Calculated properties

- YSc$_2$S$_3$ (space group P$\bar{3}$m1, no. 164), (10$\bar{1}$2) slab: DFT (r2SCAN) surface energy 0.6 J/m2
- La$_2$SnSe (space group I4$_1$/amd, no. 141), (101) slab: r2SCAN+rVV10 work function 3.0 eV
- Fe4Co8GaSi3 (space group R-3m): DFT (r2SCAN) formation energy -0.4 eV/atom
- Hf$_2$TcCo (space group Fm$\bar{3}$m, no. 225), (111) slab: DFT (r2SCAN) work function 3.6 eV
- BaSiF6 (space group R-3m): AFQMC on the volume (with the RPA's size correction) bulk modulus by AFQMC 61.7 GPa, volume by AFQMC 13.01 Å³ per atom, correction by AFQMC to the volume -0.4 %; vs experiment: volume = 13.08 Å³/atom (diffraction)
- Mn$_2$Fe$_{21}$B$_6$ (space group Fm$\bar{3}$m, no. 225): DFT (r2SCAN) formation energy -0.1 eV/atom
- P$_4$O$_7$Se (space group P$\bar{1}$, no. 2), (1$\bar{2}$2) slab: r2SCAN+D4 surface energy 0.1 J/m2
- Mg5Ta3N8 (space group R-3m): DFT (r2SCAN) shear modulus 157 GPa, Young's modulus 378 GPa